Computed values

Crystal; Symmetry; Case; experiment; Method; Remark; Result
IrRhZnGe; F-43m, cubic; -; -; PBE; -; B0 200 GPa
CoCu2 (100); C2/m, monoclinic; 6.1 Å film; -; PBEsol; -; work function 5.06 eV
LiGaSe2; -; slab cut parallel to the (11-20) plane, about 8 Å thick (on the ordered crystal's own axes), with S for the outermost Se; -; HSE06; -; CBM depth below vacuum 4.05 eV
Ga3As2P (100); I-4m2, tetragonal; 4.0 Å film; -; PBE; -; specific surface energy 0.47 J m-2
In2Hf2O7; C2/m; -; -; PBE; -; calculated band gap 2.73 eV
HfMoSi (001); Pnma, orthorhombic; 8.1 Å film; -; PBE; -; specific surface energy 2.42 J m-2
TaNbW2S8; Imm2, orthorhombic; neutral tungsten vacancy, 24-atom cell, from the pure elements; -; LDA; doubtful: it includes the strain energy of another functional's geometry; formation energy 6.19 eV
ZrO2; P42/nmc; (100) surface, 7.2 Å film; ZrO2 (phase not stated): electron affinity 2.5 eV; PBEsol; -; CBM depth below vacuum 2.46 eV
CdZnS2 (11-20); P3m1, trigonal; 5.9 Å film; -; WC; -; CBM depth below vacuum 3.51 eV
PtPdSi2; P21/m; -; -; PBE; -; minimum optical phonon frequency ω_min at the Γ point (imaginary modes negative) 57.56 cm⁻¹
β-Y2Si2O7 (110); -; 5.4 Å film; -; PBE; -; ionization energy 6.16 eV
InAl2N3; P3m1, trigonal; germanium substitutional on aluminum (site 3 of 4), 1 in 12; -; PBE; -; "unit cell dimension a 3.267 angstrom; lattice parameter c 16.23 angstrom; mean distance between the dopant and its 4 nearest neighbours 1.941 angstrom; change in cell volume per atom 1.253 %"
AlB2-type YB2; -; neutral carbon at an interstitial site, under -1% of biaxial strain in the (0001) plane, 36-atom cell; -; r²SCAN; -; density of states within about 0.4 eV of the Fermi energy 0.278 states/eV per atom
SnSi5Ge6; Pm; -; -; PET-MAD-S 1.6 (machine-learned potential); -; B0 73 GPa
AgTe3; Im-3m; -; AgTe3 (R3m): volume 28.44 Å³/atom (diffraction); r2SCAN+D4; -; average volume per atom 28.1 Å³ per atom
Pt2Si; I4/mmm, tetragonal; -; a = 3.933, c = 5.91 Å (α, ZrH2 type, at 34 at.% Si); PBEsol; -; "unit cell dimension a 3.928 angstrom; lattice parameter c 5.951 angstrom"